We ran r2SCAN meta-GGA on Ni5Be4Zn intermetallic in P4/mmm, tetragonal and found that its shear modulus of elasticity is 112 GPa and its modulus of elasticity is 281 GPa.

When the (111) facet of rubidium dititanate in C2/m, monoclinic is calculated with r2SCAN meta-GGA, the specific surface energy is 0.5 J/m^2.

When the (112) facet of ZrNbPd6 intermetallic in P4/mmm, tetragonal is calculated with r2SCAN meta-GGA, the specific surface energy is 1.5 J/m^2.

When cesium gallium phosphide (CsGaP) in C2/m, monoclinic is calculated with r2SCAN meta-GGA, the net magnetic moment μ is 0.0 μ_B/atom.

When LaHfPd6 intermetallic in P4/mmm, tetragonal is calculated with r2SCAN meta-GGA, the average volume per atom is 17 Å³/atom.

When the (11-24) facet of TiNbGa intermetallic in P6_3/mmc, hexagonal is calculated with r2SCAN meta-GGA, the work function is 4.1 eV.

We ran r2SCAN meta-GGA on SrPd3Al2 intermetallic in P6/mmm, hexagonal and found that its shear modulus of elasticity is 53 GPa and its modulus of elasticity is 137 GPa.

We ran r2SCAN meta-GGA on lanthanum rhodium antimonide (La3Rh6Sb5) in Pmmn, orthorhombic and found that its average volume per atom is 22 Å³/atom.

When dilute-limit F incorporation in tantalum vanadium carbide (TaV2C) in Cmcm, orthorhombic is calculated with r2SCAN meta-GGA, the C-site substitutional solution enthalpy of F is -0.21 eV, the solution energy of F on the C site at saturation is 4.31 eV and the relaxation volume of F on the C site is 4.0 Å³.

We ran r2SCAN meta-GGA on the (110) facet of cadmium chromate in I4_1/a, tetragonal (NM calculation) and found that its specific surface energy is 0.5 J/m^2.

When lithium chromium titanium oxide (Li2Cr3TiO8) in R-3m, rhombohedral is calculated with r2SCAN+U, the ΔEf is -2.5 eV/atom.

We ran HSEsol on calcium lead vanadium bromide (Ca5Pb2VBr16) in Cm, monoclinic and found that its calculated min. direct gap is 3.63 eV, its mass per unit volume is 3.97 g/cm3 and its decomposition energy ΔEd (compound minus competing phases) is 18 meV/atom.

When the (101) facet of hafnium silicide (Hf5Si4) in P4_12_12, tetragonal is calculated with r2SCAN meta-GGA, the specific surface energy is 2.0 J/m^2.

When α-GeSe in Pnma is calculated with vdW-DF-cx, the average volume per atom is 22 Å³/atom. As measured, it has a volume of 22.91 Å³/atom (diffraction).

When the (110) surface of BaCa(O2)2 in P-1 is calculated with r2SCAN meta-GGA, the ionization potential is 4.0 eV.

When tetragonal lanthanum dicarbide is calculated with r2SCAN meta-GGA, the surface energy of the most stable facet and termination is 0.64 J/m^2 and the WF of the most easily formed facet in its most stable termination is 2.21 eV.

When the (110) facet of Al2 Mn3 O12 Si3 in Ia-3d, cubic is calculated with r2SCAN+U, the specific surface energy is 2.4 J/m^2.

When Ga2 Ge1 Li2 S6 in Fdd2, orthorhombic is calculated with HSE06 hybrid DFT, the calculated band gap is 3.7 eV. When it is measured, the band gap is 3.72 eV (orthorhombic, 80 K).

When yttrium manganese silicide (YMnSi) in P4/nmm, tetragonal is calculated with r2SCAN meta-GGA, the mass per unit volume is 4.93 g/cm3, the decomposition energy ΔEd (compound minus competing phases) is -15 meV/atom, the cohesive energy is 4.68 eV/atom and the D(EF) is 0.38 per eV per atom.

When copper indium aluminum selenide (Cu2InAlSe4) in I-4, tetragonal is calculated with HSE06 hybrid DFT, the Nv*K* for holes (HSE06) is 1.5, the HSE06 hole effective mass along the lightest direction is 0.86 mₑ, the maximum effective mass of holes over all directions with the HSE06 hybrid functional is 1.01 mₑ, the min[E_VB1(k) − E_VB2(k)] for the top two valence bands near the VBM (HSE06) is 0.01 eV, the assured hole Fermi surface complexity factor (HSE06) is 1.5 and the assured hole density-of-states effective mass (HSE06) is 1.25 mₑ.

When the (131) facet of potassium sodium aluminum sulfide (KNa3Al4S6) in C2/m, monoclinic is calculated with r2SCAN+rVV10, the specific surface energy is 0.6 J/m^2.

We ran r2SCAN meta-GGA on the (0001) surface of Na2SO3 in P-3 and found that its molecular H2 adsorption energy (DFT, r2SCAN) is -0.07 eV.

When the (101) surface of Y2Pd4Zn3 in Cmce is calculated with r2SCAN meta-GGA, the specific surface energy is 1.3 J/m^2.

We ran r2SCAN meta-GGA on the (001) facet of barium tetraborate in Pnma, orthorhombic and found that its specific surface energy is 0.8 J/m^2.

When LuScN2 in R-3m is calculated with HSE06 hybrid DFT, the calculated band gap is 0.8 eV.

When In1 Lu7 O32 Y8 in Cm, monoclinic is calculated with r2SCAN meta-GGA, the ΔEf is -3.1 eV/atom.

When a silicon-for-phosphorus substitution (Si_P) in As1 Be1 P1 Sn1 in Cc, monoclinic is calculated with the study of a defect (r2SCAN, along one configuration coordinate), the Huang–Rhys parameter S of the defect center is 3.5 and the acceptor-related photoluminescence bandwidth (room temperature) is 0.26 eV.

We ran HSE06 hybrid DFT on Ge1 Li2 S3 Te1 Zn1 in P1, triclinic and found that its calculated min. direct gap is 3.11 eV.

We ran r2SCAN+U on nickel manganese oxide (Ni34Mn3O40) in I4/mmm, tetragonal and found that its maximum local moment m_max is 2.66 Bohr magnetons, its magnetization is 0.05 T and its energetic preference for ferromagnetism over the lowest-lying alternative ordering is -96 meV per magnetic atom.

We ran r2SCAN meta-GGA on barium copper phosphide (BaCu10P4) in C2/m, monoclinic and found that its ΔEf is -0.3 eV/atom.

We ran r2SCAN+rVV10 on AlSiTe3 in P-31m and found that its mass per unit volume is 4.99 g/cm3, its decomposition energy ΔEd (compound minus competing phases) is -15 meV/atom and its cohesive energy is 3.54 eV/atom.

When the (001) facet of Er2 I2 O5 Ra3 in I4/mmm, tetragonal is calculated with HSE06, with the vacuum from r2SCAN (remark: 4f levels left out), the ionization energy of the lowest-energy surface (HSE06) is 7.11 eV and the HSE06 electron affinity is 2.05 eV.